crystal, symmetry, case, method, volume [Å³/atom], observed
Sc₂In, No. 194, -, vdW-DF-cx, 22.6, -
IrSn₂, No. 225, -, DFT-r2SCAN, 21.5, volume = 21.22 Å³/atom (diffraction)
CaPd₂Ge₂, No. 139, -, SCAN, 18.5, -
NaLi₃S₂, No. 224, -, DFT (LDA), 17.0, -
L11 PtCu, No. 166, at p = 5 GPa, DFT-PBE, 13.7, -
BaAlGeH, No. 156, uniaxial [0001] strain of +1.6%, DFT-PBEsol, 20.9, "unstrained BaAlGeH (P3m1): volume = 21.32 Å³/atom (300 K, diffraction)"
Ir₃Sn₂S₂, No. 166, -, SevenNet-l3i5 (machine-learned potential), 18.5, -
YGa₂, No. 191, -, DFT-r2SCAN, 20.8, volume = 21.10 Å³/atom (diffraction)
B1 BaTe, -, (001)-plane biaxial strain: -1%, DFT-PBEsol, 41.2, unstrained BaTe (Fm-3m): volume = 42.62 Å³/atom (diffraction)
inverse perovskite Ti₃InC, -, -, PET-OMAD-S (machine-learned potential), 14.8, -
AgInTe₂ chalcopyrite, -, -, DFT-PBEsol, 33.0, volume = 33.02 Å³/atom (diffraction)
Heusler ScPd₂Sn, -, -, DFT-PBEsol, 17.1, volume = 17.19 Å³/atom (diffraction)
MoVC₂, No. 164, -, PET-OMAD-S (machine-learned potential), 9.6, -
CdTe, -, (001)-plane biaxial strain: +0.5%, DFT-PBE, 36.4, unstrained CdTe (F-43m): volume = 34.01 Å³/atom (diffraction)
L12 ZrAl₃, No. 221, -, DFT-PBE, 17.3, ZrAl3 (I4/mmm): volume = 17.28 Å³/atom (diffraction)
rhombohedral Sb, R-3m, -1% biaxial strain in the (0001) plane, optB88-vdW, 31.8, "unstrained Sb (R-3m): volume = 29.96 Å³/atom (4 K, diffraction)"
B19 MoPt, -, -, DFT-PBE, 15.4, -
pyrite-type RuSe₂, -, -, DFT-PBE, 17.9, volume = 17.42 Å³/atom (diffraction)
cubic Na₃SbSe₄, No. 217, (001)-plane biaxial strain: +1%, DFT-r2SCAN, 26.5, unstrained Na3SbSe4 (I-43m): volume = 26.38 Å³/atom (diffraction)
GaYN₂, No. 115, -, DFT-PBE, 15.1, -
ScAuGe, No. 186, (0001)-plane biaxial strain: -1.5%, DFT-r2SCAN, 18.3, unstrained ScAuGe (P63mc): volume = 18.34 Å³/atom (diffraction)
alpha-Sn, -, at p = 2 GPa, DFT-PBE, 35.0, Sn (Fd-3m) at ambient pressure: volume = 34.19 Å³/atom (diffraction)
antifluorite K₂Te, -, -, DFT-PBE, 46.5, volume = 45.15 Å³/atom (diffraction)
NaCl-type AgCl, -, at p = 4 GPa, DFT-r2SCAN, 19.9, AgCl (Fm-3m) at ambient pressure: volume = 21.33 Å³/atom (diffraction)